Ni2SiGe (space group Fm-3m); rev-vdW-DF2; volume: 12.4 Å³/atom
Cu2SrO2 (space group I4_1/amd), (110) in-plane biaxial strain of +1%; r2SCAN; volume: 14.8 Å³/atom
HgPt2Sc (space group P4/mmm); WC; volume: 17.0 Å³/atom
Al4GaAs4Sb (space group Imm2), (001) in-plane biaxial strain of -1.5%; r2SCAN; volume: 23.7 Å³/atom
Sn8S4SeTe3 (space group C2/m), -2% strain applied along the [001] axis; MACE-MPA-0 (machine-learned potential); volume: 28.1 Å³/atom
Mg2GaBiO6 (space group R3); MACE-MPA-0 (machine-learned potential); volume: 11.5 Å³/atom
chrome carbide (space group Cmcm), +2.4% strain applied along the [010] axis; HSE06; volume: 8.7 Å³/atom; vs expt.: unstrained Cr3C2 (Pnma): volume 9.02 Å³/atom (diffraction)
TlGeBiI6 (space group P312); HSE06; volume: 45.4 Å³/atom
Au8Ni (space group I4/mmm), +2% strain applied along the [100] axis; r2SCAN; volume: 16.9 Å³/atom
titanium(III) oxychloride (space group Pmmn); r2SCAN+D3(BJ); volume: 16.0 Å³/atom; vs expt.: volume 17.06 Å³/atom (diffraction)
Al4PtSi (space group P4/mmm); r2SCAN; volume: 17.4 Å³/atom
MgGaInO4 (space group R3m), (0001) in-plane biaxial strain of +0.8%; PET-OMAD-S+D3(BJ) (machine-learned potential); volume: 11.6 Å³/atom